Within r2SCAN+rVV10, Lu2Ir2Si (Immm) is found to have a free-carrier plasma frequency along the direction where it is highest of 6.89 eV and a difference between the maximum and minimum plasma frequencies of 3.69 eV.

Y2O2Te (I4/mmm) was studied in r2SCAN+rVV10 (remark: or more), where its heaviest principal electron mass equals 50 m_0.

Ti2NbRe (F-43m) was studied in r²SCAN, where its largest atomic magnetic moment equals 1.13 μ_B, its magnetic polarization J equals 0.44 T, its abs(P(EF)) equals 9 % and its lowest energy among non-FM spin configurations, referenced to FM equals 30.8 meV per magnetic atom.

ZnBeSi2O6 (C222) was studied in r²SCAN, where its calculated electronic band gap equals 4.72 eV.

Within r²SCAN, PdSi3P4 (I-42m) is found to have an electronic part of the relative permittivity (εel) of 16.36.

Within r2SCAN+rVV10, RaBeBr4 (I41/a) is found to have a net magnetization of 0.00 μ_B/atom.

InMo2S4 (R-3m) was studied in r²SCAN, where its net magnetization equals 0.00 μ_B/atom.

TlIF6 (R-3) was studied in r2SCAN+rVV10, where its mass per unit volume equals 5.75 g cm⁻³, its formation energy ΔEcp relative to the most competing phases equals 60 meV atom⁻¹ and its cohesive energy per atom equals 2.89 eV/atom.

tetragonal BiOBr (P4/nmm) was studied in HSE06+D3, where its static dielectric constant κ equals 41.5.

Within r2SCAN+rVV10, Te3O5F2 (P21) is found to have a formation energy ΔEcp relative to the most competing phases of 27 meV atom⁻¹.

Within r²SCAN, Li2TlSb (Fm-3m) is found to have an electronic part of the relative permittivity (εel) of 41.54, a lowest optical phonon frequency at Γ of 48 cm-1, a top of the phonon spectrum at Γ with the LO–TO correction applied of 233 cm-1 and a mean wavenumber of the polar vibrational modes of 50 cm-1.

Within r2SCAN+rVV10, KCu3Se2 (C2/m) is found to have a largest principal effective mass of holes of 6.34 m_0, an energy separation to the next band at the valence band maximum of 0.21 eV, a minimum energy separation to the next conduction band for states near the CBM of 0.80 eV, a minimum VB1–VB2 splitting over states near the VBM of 0.01 eV, a larger of the average electron and hole effective masses of 0.67 m_0 and a contrast in directionality between electrons and holes of 16.8.

Within r2SCAN with spin-orbit coupling, Lu2GeI2 (R-3m) is found to have an Eg (r2SCAN+SOC) of 0.23 eV and a non-trivial energy gap calculated with r2SCAN of 0.00 eV.

Within r2SCAN, from the Fermi surface, Ba6AuInN2 (Amm2) is found to have an average unscreened plasma frequency of 1.81 eV.

Within r2SCAN+rVV10, cubic Laves phase ScCo2 is found to have a mass per unit volume of 6.66 g cm⁻³, a formation energy ΔEcp relative to the most competing phases of -52 meV atom⁻¹, a cohesive energy per atom of 5.01 eV/atom and a density of states at the Fermi energy of 0.96 per eV per atom.

SrLuReH6 (F-43m) was studied in DD-r2SCANH with spin-orbit coupling, where its calculated electronic band gap equals 3.40 eV.

In experiments on NbPtSi (Pnma), the volume is 15.00 Å³/atom (diffraction). Within r²SCAN, NbPtSi (Pnma) is found to have a volume of 15.2 Å3/atom.

BCN (P3m1) was studied in HSE06, where its calculated electronic band gap equals 5.32 eV.

Within r²SCAN, Ba8Pd3 (R-3) is found to have a mass per unit volume of 4.63 g cm⁻³, a formation energy ΔEcp relative to the most competing phases of 51 meV atom⁻¹, a cohesive energy per atom of 2.93 eV/atom and a density of states at the Fermi energy of 0.61 per eV per atom.

Within r²SCAN, Li8PbO6 (R-3) is found to have an average electron effective mass of 0.76 m_0.

PtThO (P4/nmm) was studied in HSE06, where its formation enthalpy equals -2.48 eV/atom.

Within rev-vdW-DF2, TlHgF2 (C2/m) is found to have a mass per unit volume of 8.58 g cm⁻³ and a formation energy ΔEcp relative to the most competing phases of 36 meV atom⁻¹.

Within HSE06, Mg2Al2Se5 (P-3m1) is found to have a formation enthalpy of -1.18 eV/atom.

YBiO2Cl2 (P21/m) was studied in r2SCAN+D4, where its static dielectric constant κ equals 16.9.